Simulation summary

compound	symmetry	case	lab value	method	remark	result
HfTeH2	R3m	Sb substituting for Te, 1 in 16	-	r²SCAN	doubtful	substitution energy 1.33 eV
Sr2Bi3	Pnna, orthorhombic	-	volume = 35.03 Å³/atom (diffraction)	PET-MAD-S 1.6 (machine-learned potential)	-	atomic volume 35.8 Å³/atom
KNa2P	-	film, in (110) orientation,, ~8 Å thick, indexed on the ordered crystal's axes, outermost Na replaced by Li	-	HSE	-	calculated E_g (direct) 0.804 eV
Sr2Ni2As2N	C2/m, monoclinic	-	-	HSE	-	density of electronic states g(E) within roughly 0.4 eV on either side of the Fermi level 0.412 states/eV per atom
BaScSi	P4/nmm	-	-	GGA-PBEsol	-	density of electronic states g(E) within roughly 0.2 eV on either side of the Fermi level 0.988 states/eV per atom
Hf4MnFe3 (110)	P4/mmm, tetragonal	6.6 Å slab	-	r²SCAN	doubtful	E_surf 2.05 J/m2
Ag5In2Sn	Pmmm, orthorhombic	-	-	r2SCAN+SOC	doubtful: the k-mesh, or the interpolation on it, may be too coarse	density of electronic states g(E) within roughly 0.4 eV on either side of the Fermi level 0.318 states/eV per atom
Ta3Nb2TiC6	P1, triclinic	neutral C self-interstitial, 24 atoms/cell	-	r²SCAN	-	maximum atomic displacement in the host lattice 0.333 Å
BaGeAs2 (110)	I-42d, tetragonal	10.5 Å slab	-	HSE	-	calculated E_g (direct) 1.753 eV
Nb2WVS8	Pmm2, orthorhombic	neutral vanadium antisite on the Nb site (site 2 of 2), 24 atoms/cell	-	r2SCAN+D3(BJ)	doubtful: the cells may be in different spin or electronic states, so their differences needn't come from the stated change	density of electronic states g(E) within roughly 0.4 eV on either side of the Fermi level 0.313 states/eV per atom; net spin magnetic moment per cell 4.907 μ_B
La2PdAgGe2 (11-20)	P-6m2, hexagonal	4.4 Å slab	-	HSE	-	calculated electronic band gap 0.00 eV
Ba2YO3F (100)	P4/nmm, tetragonal	10.8 Å slab	-	GGA-PBEsol	-	IP 3.53 eV
TlSe-type InGaTe2	-	Ge at the Ga position, on 1 of 8 sublattice sites	-	r²SCAN	-	substitution energy 1.23 eV
ScNi2Ge2 (100)	I4/mmm, tetragonal	5.8 Å slab	-	vdW-DF-C09	-	density of electronic states g(E) within roughly 0.2 eV on either side of the Fermi level 0.742 states/eV per atom
Zr4O	Pm-3m, cubic	neutral Zr monovacancy (14-fold site), supercell of 40 atoms, under oxygen-rich conditions	-	HSE	doubtful: it includes the strain energy of another functional's geometry	formation enthalpy 1.45 eV
RbHgBiBr6 (11-20)	P312, trigonal	11.0 Å slab	-	mBEEF	-	electron affinity χ 4.09 eV
Mn2PAs (100)	Pmn21, orthorhombic	9.7 Å slab	-	HSE	doubtful	work function φ 4.38 eV
hexagonal-diamond Ge	P63/mmc	H substituting for Ge, 1 in 48	-	HSE	-	substitution energy 2.60 eV
Pb5SnS4Se2 (10-10)	P-3m1, trigonal	10.9 Å slab	-	GGA-PBEsol	-	E_surf 0.42 J/m2
antifluorite Mg2Ge	-	Rh at the Mg position, 6.25% Rh substitution	-	PBE0	doubtful	net spin magnetic moment per cell 0.250 μ_B; largest single-site spin moment (m_max) 0.154 μ_B
Mg2Co3Ga (10-10)	P63/mmc, hexagonal	12.6 Å slab	-	r²SCAN	-	density of electronic states g(E) within roughly 0.2 eV on either side of the Fermi level 0.511 states/eV per atom; spin polarization ratio near the Fermi energy -15.44 %; largest single-site spin moment (m_max) 1.732 μ_B
NaHClBr	Cm, monoclinic	-	-	PET-OMAD-S (machine-learned potential)	without LO-TO splitting	highest-frequency Γ mode without LO–TO splitting 1241 1/cm
CrMnRh6	P4/mmm, tetragonal	-	-	PBEsol+DMFT	-	calculated electronic band gap 0.00 eV
Mn3Ga2Al2 (100)	C2/m, monoclinic	8.1 Å slab	-	N12	-	work function φ 4.19 eV